First-principles data

Within DFT-PBEsol, Hf2MoGe2 (P4/mbm) is found to have a wavenumber of the lowest-lying optical phonon at the Brillouin zone centre (negative if imaginary) of 54.93 cm-1. Al$_{8}$Mo (I4/mmm) was studied in HISS, where its cell volume per atom equals 15.6 A^3/atom. Within rVV10, C$_{6}$H$_{10}$Cl$_{4}$N$_{4}$Ni (P$\bar{1}$) (remark: doubtful) is found to have an electron band mass of 2.43 m_e. Within hybrid DFT (HSE06), HgZn3S4 (P-43m) (P-42m order) is found to have a calculated band gap E$_{g}$ of 2.38 eV. Zn$_{2}$Ag$_{3}$CuSr$_{4}$ (Cm) (+2% biaxial strain in the (001) plane, other dimensions held) was studied in DFT-PBEsol, where its electronic density of states near the Fermi level (within about 0.2 eV) equals 0.514 states/eV per atom, its strain energy equals 5.033 meV per atom and its average in-plane stress (σ$_{xx}$ + σ$_{yy}$)/2 (tensile > 0) equals 1.498 GPa. Ag$_{7}$Cu$_{2}$ (P$\bar{3}$1m) (at 3 GPa) was studied in MACE-MPA-0 (machine-learned potential), where its cell volume per atom equals 16.3 A^3/atom. Within r²SCAN+D3(BJ), CF$_{4}$ (Fdd2) is found to have a cell volume per atom of 12.5 A^3/atom. In the lab, CF4 (C2/c) shows a volume of 13.28 Å³/atom (diffraction). MnCo7 (P-6m2) was studied in MS-PBEl, where its electronic density of states near the Fermi level (within about 0.2 eV) equals 1.007 states/eV per atom, its degree of spin polarisation around E$_{F}$ equals -55.63 % and its largest on-site spin moment equals 2.930 Bohr magnetons.